Simulation summary

Ge1 Ti5 (Cmmm, no. 65) by PET-OMAD-S (machine-learned potential) (remark: without LO-TO splitting) -> ω_max(Γ) 265 cm-1
H6 Ir1 K2 Na1 (Fm-3m, no. 225), under biaxial strain of -1.6% in the (110) plane by GGA-PBEsol -> ε_s 8.2
Ba1 O6 Se1 W1 (P3, no. 143) by DFT-LDA -> average high-frequency dielectric constant 3.933, orientationally averaged refractive index in the long-wavelength limit 1.983, refractive index difference n_e − n_o -0.338
Au1 Ga1 Hf1 (F-43m, no. 216), under biaxial strain of +1% in the (001) plane by TM -> strain-induced change in total energy 1.670 meV/atom, mean in-plane normal stress in the tension-positive convention 1.584 GPa
Au2 Cd1 Sr1 (R-3m, no. 166) by SCAN -> V/N 24.6 Å³/atom
As1 F2 O2 Y1 (P-4m2, no. 115) by GGA-PBEsol -> calculated energy band gap 0.44 eV
Ba1 Co1 O2 (Cmcm, no. 63) by GGA-PBEsol -> V/N 15.6 Å³/atom; vs observed: Ba1 Co1 O2 (P3121): volume 16.62 Å³/atom (diffraction)
B3 N2 P1 (Imm2, no. 44), under biaxial strain of -1% in the (100) plane by GGA-PBEsol -> calculated minimum vertical band gap 0.539 eV
Ni1 Ru3 Y2 (R-3m, no. 166) by M06-SX -> electronic density of states near the Fermi level (within about 0.2 eV) 0.311 states/eV per atom
Be2 Cd1 S5 Zn2 (R3m, no. 160), 12 GPa by r2SCAN meta-GGA -> ε_s 7.8
Nb2GaC (R-3m) by PET-OMAD-S (machine-learned potential) -> ΔE_f -0.56 eV/atom
Sc2 Te4 Ti1 (Cmmm, no. 65) by PET-OMat-S (machine-learned potential) (remark: without LO-TO splitting) -> ω_max(Γ) 227 cm-1
In2 N4 Sc1 Y1 (P4mm, no. 99), under biaxial strain of -2% in the (001) plane by HSE06 hybrid DFT -> V/N 12.5 Å³/atom
Ga1 In1 Y6 Zn4 (C2/m, no. 12) by PET-OMAD-S (machine-learned potential) -> K_0 61 GPa
Ge1 Ni1 Sr1 (P4/nmm, no. 129) by MACE-MPA-0 (machine-learned potential) -> lowest zone-center optical phonon frequency (negative if imaginary) 34.33 cm-1
CaPbF6 (Fm-3m) by r2SCAN meta-GGA -> a 8.622 Å, density 3.744 g/cm³, average distance from each atom to its closest neighbor 2.089 Å, smallest first-neighbour distance of fluorine 2.067 Å, maximum distance from F to its first-shell neighbors 2.244 Å; vs observed: a = 8.476 Å (diffraction)
Cu1 Mg1 Y2 (P4/mmm, no. 123) by MACE-MPA-0 (machine-learned potential) -> shear modulus (VRH average) 24.18 GPa, Young's modulus (Voigt–Reuss–Hill average) 62.50 GPa, elastic constant C11 79.75 GPa, elastic constant C12 35.82 GPa, elastic constant C13 42.25 GPa, elastic constant C33 56.09 GPa
C1 N2 Ta1 W2 (Cm, no. 8) by optB86b-vdW -> calculated energy band gap 0.00 eV
Hf3 Si1 (Pm-3m, no. 221) by rSCAN -> Fermi velocity averaged over the Fermi surface 3.839 10⁵ m/s
Hf1 O9 Pb3 Ti2 (P4mm, no. 99) by GGA-PBEsol (remark: without LO-TO splitting) -> ω_max(Γ) 810 cm-1
NbIrPb (F-43m) by DFT-LDA -> ΔE_f -0.09 eV/atom
Ge1 Si5 (I-4m2, no. 119), under uniaxial strain of -1% in the [110] direction by GGA-PBEsol -> V/N 20.4 Å³/atom
Cd1 S1 (P42/mnm, no. 136), ε = -3.6% along [110], all other strain components zero by DD-r2SCANH+SOC -> calculated minimum vertical band gap 2.872 eV; vs observed: unstrained Cd1 S1 (P63mc): band gap 2.42 eV (bulk)
Ba1 Hg1 S2 (R-3m, no. 166) by rMS-RPBEl -> calculated energy band gap 2.79 eV
Cu3 O2 S2 Sr1 (Amm2, no. 38) by GGA-PBEsol -> ΔE_f -0.74 eV/atom
As2 Hf1 Ni2 (P-3m1, no. 164) by vdW-DF3-opt2 -> electronic density of states near the Fermi level (within about 0.2 eV) 0.583 states/eV per atom
Ba1 Ge1 P1 Ru2 (I4mm, no. 107) by r2SCAN meta-GGA -> ρ_ph(300 K) in the ab plane 24.61 μΩ cm, c-axis ρ_e-ph at 300 K 20.26 μΩ cm, EPC constant λ 0.260, electronic MFP λ_e (T = 300 K) 9.348 nm
Ga2 Ni1 V1 (P4/mmm, no. 123) by HSE06 hybrid DFT -> lowest zone-center optical phonon frequency (negative if imaginary) 141.4 cm-1
Ge1 N1 (Pnnm, no. 58) by r2SCAN meta-GGA -> maximum phonon frequency at Γ (simulation cell) 869.0 cm-1
Ni5Al (Cmmm), -3% uniaxial strain along [001] by r2SCAN meta-GGA -> lowest zone-center optical phonon frequency (negative if imaginary) 175.8 cm-1
In2 O5 Sn1 (Cmcm, no. 63) by r2SCAN meta-GGA -> V/N 14.1 Å³/atom
BaSb (P-6m2) by PET-OMAD-S (machine-learned potential) (remark: without LO-TO splitting) -> ω_max(Γ) 117 cm-1